Simulation summary

TiSn₃Se₈ [P2/m, No. 10]
functional: PBE
density of states N(E) averaged over approximately EF ± 0.4 eV: 0.332 states/eV per atom

RhCuAl₄ [I422, No. 97], uniaxial ε_[001] = +2%, ε⊥ = 0
functional: BLYP
remark: doubtful: the k-mesh, or the interpolation on it, may be too coarse
density of states N(E) averaged over approximately EF ± 0.2 eV: 0.400 states/eV per atom

ZrSSe [P-3m1, No. 164], with the lattice vectors of SnSSe
functional: HSE06@PBE
theoretical bandgap energy: 1.5 eV
measured: ZrSSe (P-3m1): band gap = 1.46 eV (single crystal, n-type, approximate)

W2MoN3 [P-6m2]
functional: PBEsol
mean atomic volume: 10 A^3/atom

HfNbAlC [P-3m1], -1.5% uniaxial strain along [0001]
functional: TPSS
density of states N(E) averaged over approximately EF ± 0.2 eV: 0.313 states/eV per atom

NaCl-type tin antimonide, (001) in-plane biaxial strain of +0.8%
functional: PBE+D3(BJ)
theoretical bandgap energy: 0.0 eV
measured: unstrained SnSb (phase not stated): band gap = 0 eV (a metal, no gap)

TiCoNiGa [P4mm, No. 99]
functional: PBE
bare c-axis plasma frequency ωp,c: 2.629 eV
product of resistivity and electron mean free path, averaged over directions: 13.87 10⁻¹⁶ Ω m²
ρ0λ within the basal plane: 12.07 10⁻¹⁶ Ω m²
ρ0 × λ (∥ c): 19.76 10⁻¹⁶ Ω m²

SnGeO₄ [Pmn2₁, No. 31]
functional: MS2
conduction-band effective mass: 0.18 m_0

Sr₂ZrTiO₆ [Fm-3m, No. 225], (111) in-plane biaxial strain of +1%
functional: rigid-ion Morse (force field)
E_strain: 2.631 meV/atom
half-trace of the in-plane stress tensor (compression negative): 3.169 GPa

GeBi₂S₂Te₂, nanosheet, +3.2% in-plane uniaxial strain perpendicular to the shortest lattice vector
functional: HSE06
theoretical bandgap energy: 1.1 eV

PtSe2, sheet, on the lattice of ZrSe2
functional: HSEsol
theoretical lowest direct bandgap: 1.997 eV

Pb₂HgGa₂O₆ [R-3m, No. 166]
functional: r2SCAN
theoretical bandgap energy: 1.8 eV

zinc blende ZnSe [F-43m, No. 216]
functional: PBEsol
unit-cell parameter a: 5.638 Å
crystal density: 5.350 g/cc
average nearest-neighbor distance: 2.441 Å
shortest center-to-vertex distance in the Se coordination polyhedron: 2.441 Å
longest Se bond length in the first coordination shell: 2.441 Å
measured: a = 5.668 Å (cubic, 300 K), density = 5.26 g/cm³ (theoretical density)

Co4Hf4Si7 [I4/mmm], -3% biaxial strain in the (001) plane, other dimensions held
functional: PBE
density of states N(E) averaged over approximately EF ± 0.4 eV: 0.449 states/eV per atom
E_strain: 41.07 meV/atom
half-trace of the in-plane stress tensor (compression negative): -16.77 GPa

hcp Hf [P63/mmc], +0.75% biaxial strain in the (10-10) plane
functional: PBE
lowest optical phonon frequency at Γ (imaginary shown as negative): 84.99 cm^-1

In₃GaN₃As [P3m1, No. 156], [0001], [11-20] shear strain component = +1.5%
functional: GFN1-xTB (tight binding)
E_strain: 0.176 meV/atom
σ_shear: 0.219 GPa

Ba₂PbHf₃O₉ [P4/mmm, No. 123], +1.5% (110) biaxial strain, out-of-plane dimension fixed
functional: PET-OMat-S (machine-learned potential)
E_strain: 7.688 meV/atom
half-trace of the in-plane stress tensor (compression negative): 5.380 GPa

CdCePd [P-62m]
functional: PBEsol
mean atomic volume: 22 A^3/atom

CdAl₂Te₄ [Fd-3m, No. 227]
functional: PBEsol+D3(BJ)
remark: doubtful: it includes the strain energy of another functional's geometry
heat of formation: -0.3 eV atom⁻¹

Nb₃MoRu₅Co₃ [Pmm2, No. 25], uniaxial strain ε = +1% along [001]
functional: LDA
mean atomic volume: 13 A^3/atom

SnGeSiN₄ [Pm, No. 6]
functional: PBE
unit-cell parameter a: 8.203 Å
lattice constant b: 3.146 Å
c: 8.267 Å
crystal density: 4.909 g/cc
average nearest-neighbor distance: 1.826 Å
angle between the a and c axes of the conventional cell: 119.2 °

GaAl₅N₃P₃ [Cm, No. 8], (001) in-plane biaxial strain of +0.5%
functional: PBEsol
mean atomic volume: 15 A^3/atom

Ni₃Ag₃Al₂ [Pmm2, No. 25]
functional: LDA
mean atomic volume: 13 A^3/atom

GeSi₃O₈ [C2/m, No. 12], under 2 GPa
functional: PBEsol
unit-cell parameter a: 8.462 Å
lattice constant b: 5.466 Å
c: 4.243 Å
crystal density: 4.820 g/cc
average nearest-neighbor distance: 1.777 Å
shortest center-to-vertex distance in the O coordination polyhedron: 1.761 Å

ZnSnSb2 [I-42d]
functional: HSE06
theoretical lowest direct bandgap: 0.586 eV
measured: band gap = 0.4 eV

HfZr2V2N5 [R-3m]
functional: PET-MAD-S 1.6 (machine-learned potential)
mean atomic volume: 11 A^3/atom

HfZrGe₂O₈ [I-4m2, No. 119]
functional: r2SCAN
conduction-band effective mass: 0.54 m_0

CsGeI₂Br [Pmmm, No. 47], under 1 GPa
functional: PBE
theoretical lowest direct bandgap: 1.795 eV

Pb₂Ga₂Te₅ [P-3m1, No. 164]
functional: rev-vdW-DF2
mean atomic volume: 30 A^3/atom

rock-salt ZrN [Fm-3m], +1.5% uniaxial strain along [001]
functional: optB88-vdW
density of states N(E) averaged over approximately EF ± 0.2 eV: 0.344 states/eV per atom
average Fermi velocity: 9.912 10⁵ m/s
E_strain: 4.133 meV/atom
stress along the uniaxial loading direction (positive for tension): 6.880 GPa

WP2 [C2/m], +2% biaxial strain in the (100) plane
functional: PBE
theoretical bandgap energy: 0.0 eV
measured: unstrained WP2 (Cmc21): band gap = 0 eV (a metal, no gap)

K₄Sb₃ [Cmcm, No. 63]
functional: PBE
crystal density: 2.990 g/cc
average nearest-neighbor distance: 3.300 Å
unit-cell parameter a: 5.440 Å
lattice constant b: 12.49 Å
c: 17.05 Å
d_avg (Sb site to first-shell neighbours): 2.827 Å